BN (No. 187), neutral Li interstitial (Li<sub>i</sub>), 48-atom cell / r2SCAN0 (remark: doubtful) / calculated widest gap near the Fermi level: 4.604 eV / net spin moment of the cell: 1 μB / largest spin moment on one atom: 0.303 μB [expt.: undoped BN (P-6m2): optical gap 6.04 eV (deep-UV cryogenic micro-photoluminescence of the exciton)]
ScZnAlO4 (R3m), (11-20) surface, 8.0 Å film / HSE06 / electron affinity: 2.23 eV
PdSe (No. 84), Bi dopant on a Pd site (BiPd) (site 2 of 3), 1 in 16 / r2SCAN+SOC (remark: doubtful: the average over energy may be far from the value at the Fermi level itself, and can even change the other way) / density of states within about 0.4 eV of the Fermi level: 0.221 states/eV per atom
YNbO<sub>4</sub>(001) slab (No. 13), 5.3 Å film / PBEsol / mean distance to the nearest neighbour: 1.920 Å / distance between the film's outermost nuclei: 4.527 Å / shortest distance between two atoms: 1.831 Å
GaAlN2 (P4/mmm), (110) surface, 10.4 Å film / SevenNet-0+D3(BJ) (machine-learned potential) / surface energy: 1.31 J/m2
sphalerite-type CdTe(110) slab, 6.9 Å film / PBEsol / electron affinity: 3.75 eV [expt.: CdTe (F-43m): electron affinity 4.28 eV]
SnGeN2 (Ima2) / optB88-vdW / volume: 14.8 Å³/atom
Na2In3SnPb2 (Pmmm) / PBE / density of states within about 0.4 eV of the Fermi level: 0.503 states/eV per atom / energy of mixing from Na2In3Pb3 and Na2In3Sn3 in the Pmmm structure: 2.006 meV/atom
rutile TiO<sub>2</sub>(110) slab (No. 136), 6.4 Å film / LDA / surface energy: 0.64 J/m2 [expt.: TiO2 (rutile, P42/mnm): mean surface energy 2.2 J/m² (surface enthalpy)]
ScTaO<sub>4</sub> (No. 7), neutral Ta vacancy (VTa), 24-atom cell / RPBE / net spin moment of the cell: 1 μB / largest spin moment on one atom: 0.582 μB
Hf2Zr2Se5S3, sheet / PBE / calculated band gap: 0.67 eV
InGaAlN3 (P3m1), C substituting for N (next to 1 Ga and 3 In), 1 in 18 / HSE06+D3(BJ) (remark: doubtful) / net spin moment of the cell: 0.000 μB / largest spin moment on one atom: 0.000 μB